Simulation summary

formula	space group	system	method	remark	result	experiment
CrTe<sub>2</sub>	No. 205	-	TM	-	mean atomic volume 23.1 Å³/atom	-
Ca2Mg2SeS3	Amm2	-	HSE06	-	highest Γ-point phonon frequency of the simulation cell 350.2 cm^-1	-
Na<sub>2</sub>GeBr<sub>4</sub>	No. 65	-	PBEsol	-	lowest zone-centre optic mode frequency (negative when imaginary) 20.66 cm^-1; mean electronic dielectric constant ε<sub>∞</sub> 3.750; directionally averaged long-wavelength refractive index 1.937	-
CsKAuSb	No. 11	-	r2SCAN	-	mass density 5.357 g/cm^3; mean nearest-neighbour (NN) spacing 3.154 angstrom; a 6.341 angstrom; unit-cell parameter b 6.902 angstrom; lattice parameter c 7.442 angstrom; conventional unit cell angle β 110.9 °	-
ScLuO<sub>3</sub>	No. 187	-	PBEsol	-	elastic tensor component C<sub>13</sub> 46.72 GPa; elastic tensor component C<sub>33</sub> 459.8 GPa; elastic tensor component C<sub>44</sub> 43.05 GPa; ν<sub>VRH</sub> 0.307; longitudinal wave velocity of the polycrystalline aggregate 6.183 km/s; v<sub>t</sub> (polycrystal) 3.262 km/s	-
NaRuF6	R-3, no. 148	-1% biaxial strain parallel to (0001)	PET-OMat-S (machine-learned potential)	doubtful: it relaxed to a cell whose proportions differ from the given one's by over 8%	mean atomic volume 16.8 Å³/atom	-
CdPtSn<sub>2</sub>O<sub>6</sub>	No. 65	uniaxial strain ε = +1.5% along [001]	MACE-MPA-0 (machine-learned potential)	-	lowest zone-centre optic mode frequency (negative when imaginary) 55.25 cm^-1	-
ScTiCu	No. 129	-	PBEsol	-	lowest zone-centre optic mode frequency (negative when imaginary) 99.65 cm^-1; phonon-induced electrical resistivity parallel to the basal plane at room temperature 42.03 μΩ·cm; c-axis resistivity due to electron-phonon scattering at room temperature 94.78 μΩ·cm; electron-phonon coupling strength λ 0.637; electron mean free path at room temperature 2.134 nm	-
Ti<sub>2</sub>SnSe<sub>6</sub>	No. 164	keeping the Hf<sub>2</sub>SnSe<sub>6</sub> lattice	r2SCAN+D3(BJ)	-	lowest zone-centre optic mode frequency (negative when imaginary) 14.31 cm^-1	-
Zr<sub>2</sub>Si	No. 140	+0.8% isotropic strain within the (001) plane	PBEsol	-	lowest zone-centre optic mode frequency (negative when imaginary) 146.0 cm^-1	-
LiTiIrSn	No. 216	-	AM05	-	directionally averaged hole effective mass (harmonic mean) 0.807 m_e; G<sub>VRH</sub> 75.52 GPa; modulus of elasticity (Hill average) 195.5 GPa; elastic tensor component C<sub>11</sub> 221.9 GPa; elastic tensor component C<sub>12</sub> 126.5 GPa	-
Er<sub>3</sub>InO	No. 221	keeping the Sc<sub>3</sub>InO lattice	r2SCAN	-	computed band gap E<sub>g</sub> 0.00 eV	-
NbPt3	Pm-3m	on the lattice of NbCo3	r2SCAN	-	computed band gap E<sub>g</sub> 0.00 eV	-
Hg4ZnSe2Te3	R3m	-	HSE03	-	computed band gap E<sub>g</sub> 0.00 eV	-
A-type Y<sub>2</sub>O<sub>3</sub>	-	-	PBEsol	without LO-TO splitting	highest phonon wavenumber at q = 0 (without LO–TO splitting) 504 cm^-1	Y2O3 (Ia-3): highest zone-centre phonon = 592 cm⁻¹ (powder, Raman)
Zn<sub>2</sub>SiO<sub>4</sub>	No. 164	-	PET-OMAD-S (machine-learned potential)	-	G<sub>VRH</sub> 30.23 GPa; modulus of elasticity (Hill average) 84.48 GPa; elastic tensor component C<sub>11</sub> 153.7 GPa; elastic tensor component C<sub>12</sub> 128.0 GPa; elastic tensor component C<sub>13</sub> 95.08 GPa; elastic tensor component C<sub>33</sub> 327.4 GPa	-